Simulation summary

1. TiTaCu2 (P2/m): DFT (r2SCAN) DOS within ~0.2 eV of E_F 0.703 states/eV per atom, average electron speed at the Fermi level 4.199 10⁵ m/s
2. Ta2WCB2 (Amm2): DFT (r2SCAN) DOS within ~0.2 eV of E_F 0.515 states/eV per atom, Drude ħω_p (rms average over x, y and z) 4.036 eV, orientationally averaged ρλ figure of merit 12.48 10⁻¹⁶ Ω m²
3. rhombohedral La2CoNiSe6 (R-3): optB88-vdW DOS within ~0.2 eV of E_F 0.727 states/eV per atom
4. tetragonal MgTiZn6 (P4/mmm): rSCAN DOS within ~0.2 eV of E_F 0.572 states/eV per atom
5. cubic IrRhCdGa (F-43m): DFT (LDA) DOS within ~0.2 eV of E_F 0.303 states/eV per atom, average electron speed at the Fermi level 7.417 10⁵ m/s
6. hexagonal Al (P6/mmm): DFT (LDA) DOS within ~0.2 eV of E_F 0.415 states/eV per atom, average electron speed at the Fermi level 14.64 10⁵ m/s
7. tetragonal SrCuAlSi2 (I-4m2): DFT-PBEsol DOS within ~0.2 eV of E_F 0.263 states/eV per atom
8. RuO2 (P42/mnm), +1% uniaxial strain along [100]: r²SCAN+SOC DOS within ~0.2 eV of E_F 0.507 states/eV per atom, E_strain 0.319 meV/atom, uniaxial stress (+ tensile, − compressive) 1.016 GPa
9. monoclinic AuGeTe4 (C2/m), -2.4% isotropic strain within the (010) plane: DFT-PBEsol DOS within ~0.2 eV of E_F 0.522 states/eV per atom, E_strain 9.319 meV/atom, mean in-plane normal stress in the tension-positive convention -2.531 GPa
10. tetragonal PtCuIn4 (I422): DFT (r2SCAN) (remark: doubtful) DOS within ~0.2 eV of E_F 0.354 states/eV per atom
11. orthorhombic Co5Al (Cmmm): DFT (r2SCAN) DOS within ~0.2 eV of E_F 0.588 states/eV per atom, spin polarisation of the electronic states near the Fermi level -51.17 %, max. atomic spin moment m_s 1.793 μ_B
12. tetragonal CuTaGe (I4/mmm): DFT-PBEsol DOS within ~0.2 eV of E_F 0.262 states/eV per atom, G_VRH 82.29 GPa, E_VRH 216.1 GPa, C11 273.0 GPa, C12 152.4 GPa, C13 153.7 GPa
13. tetragonal MoZnAl2 (I4/mmm): hybrid DFT (HSE06) DOS within ~0.2 eV of E_F 0.052 states/eV per atom
14. tetragonal SrMg6Y (P4/mmm), same cell size and shape as CaMg6Y: hybrid DFT (HSE06) DOS within ~0.2 eV of E_F 0.623 states/eV per atom
15. hexagonal Hf2S (P63/mmc), -2.4% isotropic strain within the (10-10) plane: DFT (LDA) DOS within ~0.2 eV of E_F 0.362 states/eV per atom, E_strain 18.12 meV/atom, mean in-plane normal stress in the tension-positive convention -6.565 GPa
16. tetragonal HfZrSi (P4/nmm): DFT-PBEsol DOS within ~0.2 eV of E_F 0.560 states/eV per atom, G_VRH 67.55 GPa, E_VRH 173.2 GPa, C11 175.5 GPa, C12 122.5 GPa, C13 74.88 GPa
17. La3YO (Pm-3m), at 2 GPa: hybrid DFT (HSE06) DOS within ~0.2 eV of E_F 0.702 states/eV per atom
18. TiN, +1.2% isotropic strain within the (111) plane: DFT (LDA) DOS within ~0.2 eV of E_F 0.406 states/eV per atom, average electron speed at the Fermi level 7.159 10⁵ m/s, Drude ħω_p (rms average over x, y and z) 7.863 eV, in-plane Drude plasma frequency 7.806 eV, Drude plasma frequency for light polarized along c 7.974 eV, orientationally averaged ρλ figure of merit 5.940 10⁻¹⁶ Ω m²; vs measured: unstrained TiN (Fm-3m): plasma energy 7 eV
19. tetragonal NbCoRuSi2 (I-4m2): hybrid DFT (HSE06) (remark: doubtful: the cells may be in different spin or electronic states, so their differences needn't come from the stated change) DOS within ~0.2 eV of E_F 0.385 states/eV per atom
20. hexagonal FeGe, -1.5% isotropic strain within the (10-10) plane: DFT (r2SCAN) DOS within ~0.2 eV of E_F 0.538 states/eV per atom, spin polarisation of the electronic states near the Fermi level -0.15 %, max. atomic spin moment m_s 2.315 μ_B, E_strain 4.890 meV/atom, mean in-plane normal stress in the tension-positive convention -3.813 GPa; vs measured: unstrained FeGe (P6/mmm): ordered moment 1.6 μB (single crystal, for Fe, 4.2 K, single-crystal neutron diffraction)
21. tetragonal Ba4CuZn (P4/mmm): r²SCAN+SOC DOS within ~0.2 eV of E_F 1.067 states/eV per atom
22. orthorhombic LaPd4Au (Cmmm), same cell size and shape as LaPd4Cu: hybrid DFT (HSE06) DOS within ~0.2 eV of E_F 0.223 states/eV per atom
23. tetragonal ordered SrGa1.5Al2.5 (P-4m2): optB88-vdW DOS within ~0.2 eV of E_F 0.236 states/eV per atom
24. trigonal La2N (P-3m1): DFT-PBEsol DOS within ~0.2 eV of E_F 0.820 states/eV per atom, average electron speed at the Fermi level 3.527 10⁵ m/s, G_VRH 11.92 GPa, E_VRH 32.77 GPa, C11 102.5 GPa, C12 38.92 GPa
25. tetragonal AuCu5Al2 (I4/mmm): DFT (r2SCAN) DOS within ~0.2 eV of E_F 0.299 states/eV per atom
26. ScNbW4 (F-43m): DFT (LDA) DOS within ~0.2 eV of E_F 0.403 states/eV per atom
27. hexagonal Y3Ni2CuAl3 (P-62m): HISS DOS within ~0.2 eV of E_F 0.488 states/eV per atom
28. BaNi2Si2 (C2/m): DFT (r2SCAN) DOS within ~0.2 eV of E_F 0.369 states/eV per atom, Drude ħω_p (rms average over x, y and z) 3.442 eV, orientationally averaged ρλ figure of merit 21.01 10⁻¹⁶ Ω m²
29. hexagonal BaCuSn (P-6m2), same cell size and shape as BaAuSn: WC DOS within ~0.2 eV of E_F 0.459 states/eV per atom, average electron speed at the Fermi level 4.727 10⁵ m/s
30. In2BNP2 (Cm), -0.75% uniaxial strain along [001]: optPBE-vdW DOS within ~0.2 eV of E_F 0.043 states/eV per atom, E_strain 0.331 meV/atom, uniaxial stress (+ tensile, − compressive) -0.798 GPa
31. BaIrZnIn (R3m): hybrid DFT (HSE06) DOS within ~0.2 eV of E_F 0.584 states/eV per atom, average electron speed at the Fermi level 4.104 10⁵ m/s
32. tetragonal ordered Ca0.5Sr1.5Zn (P4mm), same cell size and shape as BaSr3Zn2: SCAN DOS within ~0.2 eV of E_F 0.887 states/eV per atom